Calculated properties

crystal & symmetry & system & theory & remark & result & observed \\
\hline
rhombohedral gold indium antimonide Au$_2$In$_3$Sb & R3m & under biaxial strain of -2.25% in the (0001) plane, other dimensions fixed & PBE & - & D(E) averaged from about 0.2 eV below to about 0.2 eV above E$_F$ 0.385 states/eV per atom; ⟨σ$_∥$⟩ (tension positive) -3.217 GPa & - \\
hexagonal Sc$_4$GeAlC$_2$ & P$\bar{6}$m2 & under uniaxial strain of +1.5% in the [0001] direction & r²SCAN & - & D(E) averaged from about 0.2 eV below to about 0.2 eV above E$_F$ 0.314 states/eV per atom & - \\
PtNi3Si4 & Pm & -1% biaxial strain in the (001) plane & r²SCAN & - & D(E) averaged from about 0.2 eV below to about 0.2 eV above E$_F$ 0.258 states/eV per atom & - \\
MnCoNi6 & P4/mmm & - & WC & - & D(E) averaged from about 0.2 eV below to about 0.2 eV above E$_F$ 1.186 states/eV per atom; spin polarisation near the Fermi level -62.33 %; maximum site-projected spin moment 3.296 μB & - \\
hexagonal Ta-W-Co compound TaWCo$_6$ & P$\bar{6}$m2 & biaxially strained by -3.6% in the (11$\bar{2}$0) plane & PBE & - & D(E) averaged from about 0.2 eV below to about 0.2 eV above E$_F$ 0.894 states/eV per atom & - \\
CdIn2GeO6 & P-6m2 & - & LDA & - & D(E) averaged from about 0.2 eV below to about 0.2 eV above E$_F$ 0.079 states/eV per atom & - \\
rutile WO2 & P42/mnm & +1.5% biaxial strain in the (001) plane & PBEsol & - & D(E) averaged from about 0.2 eV below to about 0.2 eV above E$_F$ 0.233 states/eV per atom & - \\
cubic Li-Ir-Sn compound LiIr$_2$Sn & Fm$\bar{3}$m & - & r²SCAN & - & D(E) averaged from about 0.2 eV below to about 0.2 eV above E$_F$ 0.245 states/eV per atom; mean Fermi speed 10.27 10⁵ m/s & - \\
C15 ZrFe$_2$ & Fd$\bar{3}$m & - & PBE & - & D(E) averaged from about 0.2 eV below to about 0.2 eV above E$_F$ 0.761 states/eV per atom; spin polarisation near the Fermi level -15.08 %; maximum site-projected spin moment 1.874 μB & ordered moment 2.11 μB (for Fe, leaving out a diffuse negative magnetisation, at 4.2 K, by polarised neutron diffraction, on a single crystal) \\
Y2CuO4 & I4/mmm & at 4 GPa & MS2 & doubtful & D(E) averaged from about 0.2 eV below to about 0.2 eV above E$_F$ 0.093 states/eV per atom & - \\
AuBiH4 & Cmmm & - & revTPSS & - & D(E) averaged from about 0.2 eV below to about 0.2 eV above E$_F$ 0.234 states/eV per atom & - \\
orthorhombic Pd-Sn compound Pd$_3$Sn & Pmmn & biaxially strained by +0.8% in the (100) plane & PBEsol & - & D(E) averaged from about 0.2 eV below to about 0.2 eV above E$_F$ 0.382 states/eV per atom; strain energy 1.671 meV per atom; ⟨σ$_∥$⟩ (tension positive) 2.143 GPa & - \\